{"formula": "NbZr2C", "sg": "Cmcm", "case": "+3% biaxial strain in the (010) plane", "xc": "HSEsol", "remark": "without LO-TO splitting", "top optical phonon [cm-1]": 488}
{"formula": "Ge₂STe", "sg": "No. 8", "case": "(001)-plane biaxial strain: +1%", "xc": "DFT (PBEsol)", "remark": "without LO-TO splitting", "top optical phonon [cm-1]": 212}
{"formula": "LaCuO", "sg": "P4/nmm", "xc": "SevenNet-0 (machine-learned potential)", "remark": "without LO-TO splitting", "top optical phonon [cm-1]": 411}
{"formula": "MgLa2HfO6", "sg": "R3", "xc": "r2SCAN meta-GGA", "remark": "doubtful; without LO-TO splitting", "top optical phonon [cm-1]": 718}
{"formula": "SiO₂", "sg": "No. 72", "case": "pressure: 6 GPa", "experiment": "SiO2 (rutile (stishovite), P42/mnm) at ambient pressure: highest zone-centre phonon = 967 cm⁻¹ (Raman scattering)", "xc": "r2SCAN+D3(BJ)", "remark": "without LO-TO splitting", "top optical phonon [cm-1]": 1073}
{"formula": "TiNbZn₂", "sg": "No. 123", "case": "ε_[100] = -2%, uniaxial", "xc": "DFT (PBEsol)", "remark": "without LO-TO splitting", "top optical phonon [cm-1]": 297}
{"formula": "MgSc₄Zr", "sg": "No. 123", "xc": "DFT (PBEsol)", "remark": "without LO-TO splitting", "top optical phonon [cm-1]": 241}
{"formula": "LiBa₄CuC₂O₁₀", "sg": "No. 121", "xc": "r2SCAN meta-GGA", "remark": "without LO-TO splitting", "top optical phonon [cm-1]": 1457}
{"formula": "IrSi", "sg": "No. 129", "xc": "r2SCAN meta-GGA", "remark": "without LO-TO splitting", "top optical phonon [cm-1]": 390}
{"formula": "K₄OBrI", "sg": "No. 107", "xc": "r2SCAN meta-GGA", "remark": "without LO-TO splitting", "top optical phonon [cm-1]": 290}
{"formula": "WP₂", "sg": "No. 36", "experiment": "highest zone-centre phonon = 550 cm⁻¹ (single crystal, Raman scattering)", "xc": "MACE-MPA-0 (machine-learned potential)", "remark": "without LO-TO splitting", "top optical phonon [cm-1]": 432}
{"formula": "CuS", "sg": "No. 216", "experiment": "CuS (P63/mmc): highest zone-centre phonon = 475 cm⁻¹ (film, Raman spectroscopy)", "xc": "rev-vdW-DF2", "remark": "without LO-TO splitting", "top optical phonon [cm-1]": 272}
{"formula": "PdAg₂I₆", "sg": "No. 162", "xc": "DFT (PBEsol)", "remark": "without LO-TO splitting", "top optical phonon [cm-1]": 157}
{"formula": "Ca₃PBr₃", "sg": "No. 221", "xc": "r2SCAN+D3(BJ)-ATM", "remark": "without LO-TO splitting", "top optical phonon [cm-1]": 234}
{"formula": "GaAl₄N₂P₃", "sg": "No. 119", "case": "(001)-plane biaxial strain: +0.8%", "xc": "r2SCAN meta-GGA", "remark": "without LO-TO splitting", "top optical phonon [cm-1]": 607}
{"formula": "TlCuHfSe₃", "sg": "No. 63", "xc": "DFT (PBEsol)", "remark": "without LO-TO splitting", "top optical phonon [cm-1]": 214}
{"formula": "BC8 Si", "case": "ε_[111] = -1.2%, uniaxial", "experiment": "unstrained Si (Fd-3m): highest zone-centre phonon = 520.9 cm⁻¹ (Raman)", "xc": "DFT (PBEsol)", "remark": "without LO-TO splitting", "top optical phonon [cm-1]": 461}
{"formula": "L12 PtNi₃", "xc": "PET-OMat-S (machine-learned potential)", "remark": "without LO-TO splitting", "top optical phonon [cm-1]": 255}
{"formula": "LaCuS2", "sg": "P3m1", "case": "+0.75% shear strain between [0001] and [1-100]", "xc": "r2SCAN meta-GGA", "remark": "without LO-TO splitting", "top optical phonon [cm-1]": 321}
{"formula": "Ag₂Al₂SSe₃", "sg": "No. 5", "xc": "DFT (PBEsol)", "remark": "without LO-TO splitting", "top optical phonon [cm-1]": 411}
{"formula": "Se₂S", "sg": "No. 5", "case": "(010)-plane biaxial strain: -0.5%", "xc": "r2SCAN+D3(BJ)", "remark": "doubtful: it relaxed to a cell whose proportions differ from the given one's by over 8%; without LO-TO splitting", "top optical phonon [cm-1]": 336}
{"formula": "VRuF₆", "sg": "No. 148", "xc": "PET-OMat-S (machine-learned potential)", "remark": "without LO-TO splitting", "top optical phonon [cm-1]": 567}
{"formula": "Cd₂ZnS₂Te", "sg": "No. 156", "xc": "BEEF-vdW", "remark": "without LO-TO splitting", "top optical phonon [cm-1]": 277}
{"formula": "CoNi₂Ga", "sg": "No. 123", "case": "-3% axial strain along [001] at fixed cross-section", "xc": "MACE-MPA-0 (machine-learned potential)", "remark": "without LO-TO splitting", "top optical phonon [cm-1]": 267}
{"formula": "Li₂HgGeS₂Te₂", "sg": "No. 42", "xc": "MACE-MPA-0 (machine-learned potential)", "remark": "without LO-TO splitting", "top optical phonon [cm-1]": 359}
{"formula": "La₃Ge", "sg": "No. 221", "xc": "PET-MAD-S 1.6 (machine-learned potential)", "remark": "without LO-TO splitting", "top optical phonon [cm-1]": 99}
{"formula": "CuGaSnSe₄", "sg": "No. 82", "case": "in the CuAlSnSe₄ lattice", "xc": "PET-OMat-S (machine-learned potential)", "remark": "without LO-TO splitting", "top optical phonon [cm-1]": 228}
{"formula": "CdHgZn₂Te₄", "sg": "No. 8", "case": "ε_[100] = -1%, uniaxial", "xc": "HSE06 hybrid DFT", "remark": "without LO-TO splitting", "top optical phonon [cm-1]": 176}
{"formula": "Ga₂Al₃P₄As", "sg": "No. 44", "xc": "DFT (PBEsol)", "remark": "without LO-TO splitting", "top optical phonon [cm-1]": 457}
{"formula": "K3RbAu2Sb2", "sg": "Pm", "xc": "r2SCAN meta-GGA", "remark": "without LO-TO splitting", "top optical phonon [cm-1]": 177}
{"formula": "Zr₅TiSn₂", "sg": "No. 139", "xc": "PET-OMat-S (machine-learned potential)", "remark": "without LO-TO splitting", "top optical phonon [cm-1]": 200}
{"formula": "MgScNi₄", "sg": "No. 216", "xc": "DFT (PBEsol)", "remark": "without LO-TO splitting", "top optical phonon [cm-1]": 357}